First-principles data

At the RPBE level, ZnO (zinc(II) oxide) (space group F-43m) shows an electron effective mass m* of 0.12 m0. As measured, ZnO (P63mc) has an electron mass of 0.24 mₑ. At the PET-OMAD-S (machine-learned potential) level, rock-salt titanium monocarbide (space group Fm-3m) (at a pressure of 6 GPa) shows an aggregate compressional wave velocity V_P of 9.821 km s⁻¹, a polycrystalline shear wave velocity of 5.471 km s⁻¹ and a θ_D from the mean sound velocity of 850.6 K. As measured, TiC (Fm-3m) at ambient pressure has a longitudinal speed of sound of 10.12 km/s (ceramic, ultrasonic pulse-echo), a transverse speed of sound of 6.1 km/s (ceramic, 96% dense, pulse-echo ultrasonic) and a Debye temperature of 940 K (from elastic constants, per gram-atom basis, average or preferred value). According to Stillinger-Weber (force field), wurtzite cadmium selenide (space group P63mc) (at a pressure of 1.5 GPa) has a V/N of 26.9 Å³ per atom. In experiments on CdSe (P63mc) at ambient pressure, the volume is 28.05 Å³/atom (diffraction). At the r²SCAN level, AgAl (space group P-3m1) (remark: doubtful) shows a density of states within about 0.2 eV of the Fermi energy of 0.235 states/eV per atom. According to PET-MAD-S 1.6 (machine-learned potential), AlB2-type YB2 (space group P6/mmm) has a V/N of 12.2 Å³ per atom. Experimentally, it has a volume of 11.98 Å³/atom (diffraction). According to DFT-LDA, Sc2AlN3 (space group P-3m1) (+2% (10-10) biaxial strain) has a calculated bandgap of 0.34 eV. At the PET-OMat-S (machine-learned potential) level, NbVC (space group P3m1) shows an elastic modulus C44 of 55.69 GPa, a Hill-averaged Poisson ratio of 0.338, an aggregate compressional wave velocity V_P of 6.711 km s⁻¹, a polycrystalline shear wave velocity of 3.322 km s⁻¹ and a θ_D from the mean sound velocity of 476.8 K. According to GGA-PBEsol, rocksaline MgMoN2 (+2% (0001) biaxial strain) has a calculated minimum vertical band gap of 1.521 eV.